matlockite-type BaIF (P4/nmm): calculated and measured properties

### C66
| source | value | notes |
|---|---|---|
| r2SCAN+rVV10 | 27.1 GPa | calculated |
| lab | 24.3 GPa | sound velocities |

### Volume
| source | value | notes |
|---|---|---|
| LDA | 26.78 Å³/atom | calculated |
| HSE06 | 29.77 Å³/atom | calculated |
| WC | 27.26 Å³/atom | calculated |
| PBEsol+D3 | 27.48 Å³/atom | calculated |
| PET-OMat-S+D3(BJ) (machine-learned potential) | 28.94 Å³/atom | calculated |
| PW91 | 30.08 Å³/atom | calculated |
| PBEsol | 28 Å³/atom | calculated |
| PET-OMat-S (machine-learned potential) | 30.57 Å³/atom | calculated |
| PBE | 30.37 Å³/atom | calculated |
| optB88-vdW | 29.22 Å³/atom | calculated |
| r2SCAN | 29.25 Å³/atom | calculated |
| CHGNet 0.3.0 (machine-learned potential) | 30.7 Å³/atom | calculated |
| PBE0 | 29.58 Å³/atom | calculated |
| r2SCAN+rVV10 | 28.49 Å³/atom | calculated |
| lab | 28.74 Å³/atom | diffraction |

### C44
| source | value | notes |
|---|---|---|
| PBEsol | 21.39 GPa | calculated |
| PET-OMAD-S (machine-learned potential) | 17.96 GPa | calculated |
| r2SCAN+rVV10 | 23 GPa | calculated |
| lab | 19.2 GPa | sound velocities |

### Lattice constant c
| source | value | notes |
|---|---|---|
| r2SCAN | 8.037 Å | calculated |
| PBEsol | 7.897 Å | calculated |
| PBE | 8.388 Å | calculated |
| lab | 7.95 Å | E0_1 type |
| lab | 7.962 Å | PbFCl type, single crystal, X-ray diffraction |
| lab | 7.977 Å | PbFCl type |
| lab | 7.96 Å | PbFCl type |

### Static dielectric constant
| source | value | notes |
|---|---|---|
| r2SCAN | 9.197 | calculated |
| r2SCAN and r2SCAN+rVV10 | 8.71 | calculated |
| PBE | 10.36 | calculated |
| PBEsol | 9.748 | calculated |
| lab | 8.8 | - |

### C33
| source | value | notes |
|---|---|---|
| r2SCAN+rVV10 | 37.1 GPa | calculated |
| PET-OMAD-S (machine-learned potential) | 29.3 GPa | calculated |
| PBEsol | 34.89 GPa | calculated |
| lab | 31.9 GPa | sound velocities |